Simulation summary

At the DFT-HSE06 level, B2PN (I-42d) shows a computed bandgap energy of 3.3 eV.
According to DFT-HSE06, BeMgLaH7 (P1) has a computed bandgap energy of 3.6 eV.
At the r2SCANh level, rhombohedral TaBiBa2O6 shows a computed bandgap energy of 3.6 eV. Experiment gives TaBiBa2O6 (R-3) a band gap of 3.2 eV (film, 40 nm, optical absorption).
According to PBE0, Pb3SrF8 (R-3m) has a computed bandgap energy of 6.7 eV.
At the DFT-HSE06 level, PbTl4Te3 (R-3m) shows a computed bandgap energy of 0.4 eV. In the lab, PbTl4Te3 (tetragonal, I4/mcm) shows a band gap of 0.19 eV (single crystal, ellipsometry / UV-vis diffuse reflectance).
According to DD-r2SCANH with spin-orbit coupling, CsHP2O6 (C2) has a computed bandgap energy of 10.4 eV.
At the DFT-HSE06 level, GaZnCuS3 (C2221) shows a computed bandgap energy of 2.4 eV.
At the optB86b-vdW level, Tl3SbSe3 (R3m) shows a computed bandgap energy of 0.1 eV.
At the r2SCAN+U level, FeMnF5 (C2/c) shows a computed bandgap energy of 1.7 eV.
At the r2SCAN+rVV10 level, Mg(BF4)2 (P-3m1) shows a computed bandgap energy of 9.3 eV.
According to r2SCAN+U, V2Fe3LiO8 (C2/m) has a computed bandgap energy of 0.9 eV.
At the r2SCANh level, AgLuO2 (P63/mmc) shows a computed bandgap energy of 3.3 eV.
At the DFT-HSE06 level, Mo3InSe3 (P63/m) shows a computed bandgap energy of 0.0 eV. In the lab, it shows a band gap of 0 eV (a metal, no gap).
According to DFT-HSE06, Pt4Ti3Sb4 (P-43m) has a computed bandgap energy of 1.3 eV.
According to DFT-HSE06, CdBa2H6 (Fm-3m) has a computed bandgap energy of 2.5 eV.
According to r2SCAN+rVV10, PbLu2Se4 (Cmmm) has a computed bandgap energy of 0.0 eV.